{"compound": "GeSi7", "space_group": "Pmm2", "system": "at 4 GPa", "method": "GFN1-xTB (tight binding)", "mean atomic volume [Å^3/atom]": 21.4}
{"compound": "AgNbO3", "space_group": "R3c", "method": "DFT-PBEsol", "mean atomic volume [Å^3/atom]": 12.0, "lab value": "AgNbO3 (Pbcm): volume = 12.15 Å³/atom (292 K, diffraction)"}
{"compound": "HfZrS₄", "space_group": "P3̄m1", "method": "r2SCAN+D3(BJ)", "mean atomic volume [Å^3/atom]": 22.4}
{"compound": "Fe₂PtCo", "space_group": "Pmmm", "method": "PET-OMat-S (machine-learned potential)", "mean atomic volume [Å^3/atom]": 12.7}
{"compound": "HgZnTe₂", "space_group": "R3m", "method": "PBE+D3(BJ)", "mean atomic volume [Å^3/atom]": 31.9}
{"compound": "CdHgMg₃Se₅", "space_group": "Imm2", "method": "DFT-PBE", "mean atomic volume [Å^3/atom]": 28.2}
{"compound": "Cs₂NaAlCl₆", "space_group": "Fm3̄m", "system": "-3% biaxial strain in the (001) plane", "method": "PBE+D3(BJ)", "mean atomic volume [Å^3/atom]": 25.9}
{"compound": "BaSrZr₂O₆", "space_group": "Amm2", "method": "DFT-PBEsol", "mean atomic volume [Å^3/atom]": 14.4}
{"compound": "WMoS₃Se", "space_group": "P3m1", "system": "-1.5% biaxial strain in the (0001) plane", "method": "GFN1-xTB (tight binding)", "remark": "doubtful: it relaxed to a cell whose proportions differ from the given one's by over 8%", "mean atomic volume [Å^3/atom]": 17.3}
{"compound": "Mg₂ZnO₃", "space_group": "P3̄m1", "system": "-2.4% biaxial strain in the (0001) plane", "method": "DFT (r2SCAN)", "mean atomic volume [Å^3/atom]": 9.1}
{"compound": "Pt₂SSe₃", "space_group": "C2/m", "method": "optB88-vdW", "remark": "doubtful: it relaxed to a cell whose proportions differ from the given one's by over 8%", "mean atomic volume [Å^3/atom]": 21.4}
{"compound": "VSi₅C₆", "space_group": "P3m1", "system": "spins ferromagnetic", "method": "DFT-PBEsol", "mean atomic volume [Å^3/atom]": 10.6}